{"formula": "MoN (molybdenum mononitride)", "sg": "P6₃/mmc", "case": "Ta substitutional on Mo (site 2 of 2), 1 in 16", "xc": "HSE06", "energy of substitution [eV]": -2.13}
{"formula": "C1 Fe1 La1 N1", "sg": "P4/nmm", "case": "Co substitutional on Fe, 1 in 8", "xc": "LDA", "average DOS within approximately ±0.4 eV of the Fermi level [states/eV per atom]": 0.364}
{"formula": "Al3 Ga1 Sc12", "sg": "P4/mmm", "case": "Mn substitutional on Sc (site 3 of 5), 1 in 24", "xc": "PBEsol", "energy of substitution [eV]": 0.77}
{"formula": "Al1 As4 In3", "sg": "Fmm2", "xc": "LDA", "remark": "doubtful: the gap is so narrow that the bands may be crossed or inverted", "calculated band-gap energy [eV]": 0.02}
{"formula": "Cr1 Ga2 O6 Sc1", "sg": "R3", "xc": "HSE06", "ρ [g/cc]": 5.430, "⟨dNN⟩ [Å]": 1.937, "unit-cell parameter a [Å]": 5.073, "cell parameter along the c axis [Å]": 13.69, "average distance from Ga to its 6 nearest neighbors [Å]": 2.019}
{"formula": "(112̄0) C2 Sb1 Si1 Ti4 surface", "sg": "P6̄m2", "case": "7.8 Å film", "xc": "HSE12", "average DOS within approximately ±0.2 eV of the Fermi level [states/eV per atom]": 0.245}
{"formula": "K2AgAuSe2", "sg": "Amm2", "xc": "r2SCAN", "unit-cell parameter a [Å]": 9.324, "lattice parameter b [Å]": 4.522, "cell parameter along the c axis [Å]": 7.762, "ρ [g/cc]": 5.490, "⟨dNN⟩ [Å]": 2.877, "average distance from Se to its 3 nearest neighbors [Å]": 2.599}
{"formula": "C4 Nb1 Ti4", "sg": "I4/m", "case": "B substitutional on C, 1 in 16", "xc": "HSE06", "average DOS within approximately ±0.4 eV of the Fermi level [states/eV per atom]": 0.292}
{"formula": "(1 1 0) Cu2 Zn1 Zr1 surface", "sg": "Fm3̄m", "case": "4.3 Å film", "xc": "r2SCAN+D3(BJ)", "E_vac − EF [eV]": 4.18}
{"formula": "(0 0 1) Hf4 N4 Ti1 surface", "sg": "I4/m", "case": "9.0 Å film", "xc": "r2SCAN", "average DOS within approximately ±0.2 eV of the Fermi level [states/eV per atom]": 0.414}
{"formula": "HfTiRh6", "sg": "P4/mmm", "case": "neutral Rh-on-Ti antisite, 32-atom cell, from the pure elements", "xc": "SOGGA11", "remark": "doubtful: it includes the strain energy of another functional's geometry", "defect formation energy [eV]": 2.65}
{"formula": "(1 0 1) Cu1 Y3 Zn2 surface", "sg": "P4/mmm", "case": "9.9 Å film", "xc": "PBEsol", "E_surf [J m-2]": 1.40}
{"formula": "HfPd2Ag", "sg": "P4/mmm", "case": "(110) surface, 4.8 Å film", "xc": "LDA", "remark": "doubtful: it includes the strain energy of another functional's geometry", "E_surf [J m-2]": 1.73}
{"formula": "Al6 Ir5 Rh1", "sg": "Cmmm", "case": "neutral N in an interstitial position, 36-atom cell, from the pure elements", "xc": "PET-OMAD-S (machine-learned potential)", "remark": "doubtful", "defect formation energy [eV]": 3.16}
{"formula": "VCr", "sg": "Imma", "case": "(110) surface, 9.4 Å film", "xc": "PBEsol", "average DOS within approximately ±0.2 eV of the Fermi level [states/eV per atom]": 1.040}
{"formula": "LiLa2FeO6", "sg": "R-3", "case": "Ga substituting for Fe, 1 in 4", "xc": "r2SCAN+rVV10", "remark": "not the ground state", "total spin moment ms of the cell [μB]": 7, "maximum spin magnetic moment on a single atom [μB]": 2.470}
{"formula": "brownmillerite-type Sr₂MnGaO₅", "xc": "r2SCAN", "average DOS within approximately ±0.4 eV of the Fermi level [states/eV per atom]": 0.066, "spin polarization ratio near the Fermi energy [%]": 99.98, "maximum spin magnetic moment on a single atom [μB]": 3.475, "measured": "ordered moment 3.16 μB (for Mn, neutron powder diffraction)"}
{"formula": "(0 1 0) K2 Ni3 S4 surface", "sg": "Fddd", "case": "5.0 Å film", "xc": "PBEsol", "E_surf [J m-2]": 0.88}
{"formula": "Cu4 Si4 Yb3", "sg": "C2/m", "case": "As substitutional on Si (6-fold site), 1 in 12", "xc": "N12", "energy of substitution [eV]": -0.68}
{"formula": "Ga3 Rh2 Sr2", "sg": "C2/m", "case": "Ru substitutional on Rh, 1 in 8", "xc": "HSE06", "remark": "doubtful: the cells may differ in a second way, such as a distortion that only some of them made, so their differences needn't come from the stated change", "average DOS within approximately ±0.4 eV of the Fermi level [states/eV per atom]": 0.322}
{"formula": "layered hexagonal MgMoN₂", "xc": "HSE06", "calculated widest gap in the density of states around EF [eV]": 1.242, "calculated occupied-unoccupied gap [eV]": 1.242}
{"formula": "Cu4 Mg1 P2", "sg": "P4₂/mnm", "xc": "r2SCAN", "V/N [Å^3/atom]": 13.5}
{"formula": "Ba1 Mg6 Sn2", "sg": "P4/mmm", "case": "neutral antisite Sn on the Mg sublattice (14-fold site), 36-atom cell", "xc": "TASK", "average DOS within approximately ±0.4 eV of the Fermi level [states/eV per atom]": 0.268}
{"formula": "VWGeSi3", "sg": "Amm2", "case": "neutral Ge vacancy, 36-atom cell", "xc": "PBEsol", "average DOS within approximately ±0.4 eV of the Fermi level [states/eV per atom]": 0.438}
{"formula": "(1 0 0) C1 Cr1 Ge1 Mn2 surface", "sg": "I4/mcm", "case": "10.4 Å film", "xc": "HSE06", "remark": "doubtful: it includes the strain energy of another functional's geometry", "E_surf [J m-2]": 1.13}
{"formula": "Al5 As3 B1 N3", "sg": "P3m1", "case": "Si substitutional on As (site 3 of 3), 1 in 12", "xc": "LDA", "remark": "doubtful: it includes the strain energy of another functional's geometry", "energy of substitution [eV]": 0.84}
{"formula": "Na2LiIrCl6", "sg": "R3", "case": "neutral Ir vacancy, 40-atom cell", "xc": "r2SCAN+D3(BJ)-ATM", "calculated widest gap in the density of states around EF [eV]": 2.184, "calculated occupied-unoccupied gap [eV]": 0.296}
{"formula": "Ta3Mo5", "sg": "I4mm", "case": "V substituting for Ta (next to 8 Mo and 6 Ta), 1 in 12", "xc": "optB88-vdW", "remark": "doubtful: it includes the strain energy of another functional's geometry", "energy of substitution [eV]": 0.27}
{"formula": "Ir1 Pd8", "sg": "I4/mmm", "xc": "PBEsol", "remark": "without LO-TO splitting", "top zone-centre optical mode [1/cm]": 208}
{"formula": "Ca1 Mn1 P2 Rh1", "sg": "I4̄m2", "case": "neutral antisite Mn on the P sublattice, 25-atom cell", "xc": "PBEsol", "remark": "doubtful", "average DOS within approximately ±0.4 eV of the Fermi level [states/eV per atom]": 0.619, "spin polarization ratio near the Fermi energy [%]": 10.48, "total spin moment ms of the cell [μB]": 1.774, "maximum spin magnetic moment on a single atom [μB]": 2.631}
{"formula": "Mg2Rh2Si", "sg": "P4/mbm", "xc": "PET-OMat-S (machine-learned potential)", "formation energy per atom [eV/atom]": -0.65}
{"formula": "As2 Au1 Ge1", "sg": "I4̄2d", "case": "neutral Au vacancy, 32-atom cell", "xc": "HISS", "average DOS within approximately ±0.4 eV of the Fermi level [states/eV per atom]": 0.380}